sulphur (S) [P3_121] by PW91 (remark: doubtful: it relaxed to a cell whose proportions differ from the given one's by over 8%; without LO-TO splitting) -> top zone-centre optical mode 464 cm⁻¹; vs observed: S (orthorhombic (rhombic), Fddd): highest zone-centre phonon 477 cm⁻¹ (100 K, Raman-active Ag internal mode, Raman scattering)
BN [F-43m], +1% biaxial strain in the (001) plane by PBE (remark: without LO-TO splitting) -> top zone-centre optical mode 1015 cm⁻¹; vs observed: unstrained BN (zinc blende, F-43m): highest zone-centre phonon 1055 cm⁻¹ (UV Raman)
ordered GeSe0.5S0.5 [Pmc2_1], +1.2% biaxial strain parallel to (001) by HSE06@PBE -> calculated lowest direct band-gap energy E_dir 1.846 eV; vs observed: unstrained GeSe0.5S0.5 (alloy, Pnma): smallest direct gap 1.38 eV (polarised absorption and photoreflectance)
ordered AlP0.5As0.5 [P-4m2], +2.4% biaxial strain parallel to (001) by HSE06@PBE -> calculated lowest direct band-gap energy E_dir 1.948 eV
Zn2STe [Cm] by MS2 (remark: doubtful: it includes the strain energy of another functional's geometry) -> ΔH_f -0.5 eV/atom
ZrPtSe4 [P2/m], +1.12% shear, axes [001] and [010] by PBE+D3(BJ) -> lowest zone-center optical phonon frequency (negative if imaginary) -114.6 cm⁻¹
RuCoAl2 [Fm-3m], -2.4% axial strain in the [111] direction by PBE -> cell volume per atom 12 Å3/atom
Nb2SnO6 [P-3m1] by GLLB-SC -> harmonic mean of the directional hole effective masses 1.632 m_e